At the r²SCAN level, Li5PS4Cl2 (Amm2, #38) shows a longest distance from Li to its first shell of neighbours of 2.707 Å.

When Ag (Fm-3m) is measured, the volume is 16.87 Å³/atom (diffraction). According to LDA, Ag (I4/mmm) has a volume of 16.2 Å³/atom.

At the PBE level, ordered NiGe0.5Si0.5 (Pmn2_1, #31) (+1.5% (001) biaxial strain) shows a mean in-plane stress, positive in tension of 3.079 GPa.

According to PBEsol+D3(BJ), ordered In0.25Ga0.75Se0.25S0.75 (P3m1, #156) has a hole mass (harmonic mean over directions) of 0.305 m_e.